First-principles data

Compound & Space group & System & Theory & Remark & Result & measured \\
\hline
GaRh$_{3}$ & Pm-3m, cubic & (111) slab, 6.6 Å film & PET-OMat-S (machine-learned potential) & - & surface formation energy 1.5 J/m2 & - \\
SnGa$_{2}$ZnO$_{6}$ & P-3m1, trigonal & neutral Sn-on-Ga antisite defect (SnGa), 40-atom cell, from the pure elements & DFT (PBEsol) & doubtful & defect formation enthalpy ΔH$_{f}$ 1.7 eV & - \\
CuRu$_{4}$Nb$_{3}$ & I4/mmm, tetragonal & (100) slab, 11.0 Å film & r²SCAN+rVV10+SOC & doubtful: it includes the strain energy of another functional's geometry & surface formation energy 2.8 J/m2 & - \\
Cu$_{3}$Ni$_{2}$Co$_{3}$ & R3m, rhombohedral & - & PET-OMat-S (machine-learned potential) & - & C44 63.48 GPa; ν$_{H}$ 0.307 & - \\
BaZrO3 & I4/mcm & Y substituting for Zr, 1 in 8 & HSE06 hybrid DFT & - & theoretical maximum bandgap in the neighbourhood of the Fermi energy 4.525 eV; theoretical HOMO-LUMO gap 0.000 eV; total spin magnetic moment of the cell 1 μ_B; maximum spin magnetic moment on a single atom 0.050 μ_B & undoped BaZrO3 (perovskite, Pm-3m): band gap = 5.0 eV (powder, optical spectroscopy) \\
SnPb$_{2}$MgSe$_{4}$ & C2/m, monoclinic & - & DFT (PBEsol) & - & Debye temperature derived from elastic moduli 225.9 K & - \\
AlCd$_{2}$AgTe$_{4}$ & I-42m, tetragonal & - & HSE06 hybrid DFT & - & theoretical maximum bandgap in the neighbourhood of the Fermi energy 1.756 eV; theoretical HOMO-LUMO gap 1.756 eV & - \\
Cu$_{3}$Rh$_{3}$Ir & P6$_{3}$/m, hexagonal & (0001) slab, 4.3 Å film & r²SCAN+SOC & - & electron work function 5.1 eV & - \\
Ba3FeBi2O9 & P-3m1 & - & PBEsol+DMFT & - & maximum long-time d-shell magnetic moment in the paramagnetic phase 4.451 μ_B; instantaneous d-shell moment (maximum over sites) 4.516 μ_B & - \\
Co$_{3}$Ir$_{3}$W$_{2}$ & P-6m2, hexagonal & neutral Ir-on-Co antisite defect (IrCo), 24-atom cell & r2SCAN meta-GGA & doubtful & total spin magnetic moment of the cell 9.688 μ_B & - \\
Sc2In3 & P4/m & (100) surface, 17.7 Å film & HSE06 hybrid DFT & - & electron work function 3.8 eV & - \\
MnNb$_{8}$ & I4/mmm, tetragonal & (100) slab, 14.5 Å film & r2SCAN meta-GGA & - & surface formation energy 2.4 J/m2 & - \\
Cu$_{6}$Ni$_{4}$RhCo$_{3}$ & Pm, monoclinic & - & PET-OMat-S (machine-learned potential) & - & formation enthalpy 0.0 eV per atom & - \\
GdFeO3-type TiYO$_{3}$ & - & Ru at the Ti position (RuTi), 1 in 8 & HSE06 hybrid DFT & doubtful & theoretical maximum bandgap in the neighbourhood of the Fermi energy 0.799 eV & undoped TiYO3 (Pnma): band gap = 1.0 eV (Mott gap, approximate) \\
Ag$_{2}$PdF$_{5}$ & C2/c, monoclinic & (100) slab, 10.0 Å film & GAM & doubtful: it includes the strain energy of another functional's geometry & surface formation energy 0.2 J/m2 & - \\
Os$_{2}$U & P6$_{3}$/mmc, hexagonal & (10-10) slab, 14.0 Å film & DFT (PBEsol) & - & near-Fermi-level density of states (DOS, window half-width ≈ 0.2 eV) 2.017 states/eV per atom & - \\
Cu$_{2}$Ru$_{3}$TaTi$_{4}$ & Cm, monoclinic & neutral Cu-on-Ru antisite defect (CuRu) (site 1 of 3), 30-atom cell, from the pure elements & HSE06 hybrid DFT & doubtful: it includes the strain energy of another functional's geometry & defect formation enthalpy ΔH$_{f}$ 1.8 eV & - \\
B1 CdS & - & As at the Cd position (AsCd), 1 in 27 & rev-vdW-DF2 & doubtful: it includes the strain energy of another functional's geometry & energy of substitution 0.9 eV & - \\
Ga$_{3}$PdAgRhY$_{3}$ & P-6, hexagonal & - & optPBE-vdW & - & near-Fermi-level density of states (DOS, window half-width ≈ 0.4 eV) 0.716 states/eV per atom & - \\
TiTa3 & P4/mmm & - & DFT (PBEsol) & - & near-Fermi-level density of states (DOS, window half-width ≈ 0.4 eV) 1.484 states/eV per atom & - \\
Sc$_{3}$MgS & Pm-3m, cubic & Fe at the Mg position (FeMg), 1 in 8 & SOGGA & - & spin polarisation of the electronic states near the Fermi level -3.36 %; total spin magnetic moment of the cell 1.322 μ_B; maximum spin magnetic moment on a single atom 2.174 μ_B & - \\
Mn$_{2}$InBiO$_{6}$ & R3, rhombohedral & Co at the Mn position (CoMn) (site 1 of 2), 1 in 8 & DFT-LDA & - & total spin magnetic moment of the cell 28 μ_B; maximum spin magnetic moment on a single atom 4.098 μ_B & - \\
SnTiSc$_{2}$N & P4/mmm, tetragonal & vanadium at the Sc position, 1 in 12 & HSE06 hybrid DFT & - & energy of substitution -1.3 eV & - \\
Pt$_{8}$Ti & I4/mmm, tetragonal & Lu at the Pt position (LuPt) (next to 10 Pt and 2 Ti), 1 in 24 & DFT (PBEsol) & doubtful & energy of substitution -2.4 eV & - \\